Simulation summary

According to r2SCAN meta-GGA, HfZrS4 [Pmmn] has a calculated minimum direct band gap of 1.181 eV.
According to MACE-MPA-0 (machine-learned potential), Hf2ZrGeO8 [R3m, #160] has a heat of formation of -2.98 eV/atom.
According to DFT (PBE), CuAu-ordered Ga2SbAs (under biaxial strain of -0.8% in the (110) plane) has a length of lattice vector a of 4.238 Å, a length of lattice vector c of 5.943 Å, a volumetric mass density of 5.229 g/cm^3, a mean nearest-neighbor separation of 2.562 Å, a d_min(Sb–first shell) of 2.645 Å and a d_max from Sb to its first coordination shell of 2.645 Å.
According to DFT (PBE), Zn3InGaO6 [R3m, #160] (-1.5% strain applied along the [0001] axis) has a mean strain normal to the load axis of 0.477 %.
At the rev-vdW-DF2 level, InB3N4 [C2/m] (remark: doubtful: the gap is so narrow that the bands may be crossed or inverted) shows a calculated E_gap of 0.14 eV.
According to HSE06@PBE, In4Ga4SSe7 [Pm] (-2.4% uniaxial strain along [010]) has a calculated minimum direct band gap of 1.403 eV.
According to rev-vdW-DF2, Sn7CuO8 [Cm, #8] has a heat of formation of -1.19 eV/atom.
As measured, unstrained GaP (F-43m) has a band gap of 2.27 eV. At the HSE06@PBE level, GaP (gallium monophosphide) [R-3m, #166] (under biaxial strain of +1.5% in the (0001) plane) shows a calculated E_gap of 1.58 eV.
According to DFT (PBEsol), Pb2CO3Br2 [P4/mbm, #127] (at p = 2.5 GPa) has a hole effective mass (harmonic mean over directions) of 0.753 m0.
According to DFT (PBE), Ag2NiSn [Fm-3m, #225] has a DOS near EF (about ±0.2 eV) of 0.497 states/eV per atom and a mean Fermi speed of 6.551 10⁵ m/s.
According to DFT (PBEsol), Ni2InBi [Pmn21] (+3.6% uniaxial strain along [010]) has a DOS near EF (about ±0.2 eV) of 0.616 states/eV per atom, a strain energy of 4.013 meV/atom and a σ (uniaxial, tension positive) of 2.154 GPa.
According to DFT (PBEsol), CoNiSn2 [Pnnm, #58] has a volume of 16.6 Å³/atom.
According to r2SCAN meta-GGA, Si3GeN4SeO [P1, #1] has a d_max from Se to its first coordination shell of 2.277 Å.
Experimentally, unstrained CoFe (Pm-3m) has a volume of 11.66 Å³/atom (diffraction). According to PET-OMat-S (machine-learned potential), CoFe [Cmmm, #65] (+0.5% strain applied along the [001] axis) has a volume of 11.4 Å³/atom.
At the PET-MAD-S 1.6 (machine-learned potential) level, BaIn2P2 [P63/mmc, #194] shows a frequency of the lowest Γ-point optical mode (negative values denote imaginary frequencies) of 32.13 cm-1.
According to DFT (PBEsol), Ge6Si5C [P3m1, #156] has a calculated E_gap of 0.00 eV.
At the DFT (PBEsol) level, Ti3Nb2CN4 [R3m, #160] (-1% strain applied along the [0001] axis) shows a calculated E_gap of 0.00 eV.
According to MEAM (force field), PdNi [C2/m, #12] has a frequency of the lowest Γ-point optical mode (negative values denote imaginary frequencies) of 82.13 cm-1.
According to PET-MAD-S 1.6 (machine-learned potential), Ir2PtPdSi4 [Pm] (remark: without LO-TO splitting) has an ω_max(Γ) of 415 cm-1.
According to r2SCAN meta-GGA, NbHf2C2N [P3m1, #156] has a heat of formation of -1.25 eV/atom.
At the optB88-vdW level, Co3HgC [Pm-3m, #221] shows a DOS near EF (about ±0.2 eV) of 1.090 states/eV per atom, a spin polarisation of the electronic states near the Fermi level of -58.06 % and a highest spin magnetic moment among all atomic sites of 0.385 μB.
According to PET-OMat-S (machine-learned potential), Co5Ag6Ni [P3m1, #156] has a heat of formation of 0.29 eV/atom.
At the PET-OMat-S (machine-learned potential) level, AgTlSe2 [I41/amd, #141] (remark: without LO-TO splitting) shows an ω_max(Γ) of 151 cm-1.
At the MACE-MPA-0+D3(BJ) (machine-learned potential) level, B2NAs [P-4m2, #115] (under biaxial strain of -0.5% in the (110) plane) (remark: doubtful: it relaxed to a cell whose proportions differ from the given one's by over 8%) shows a volume of 9.4 Å³/atom.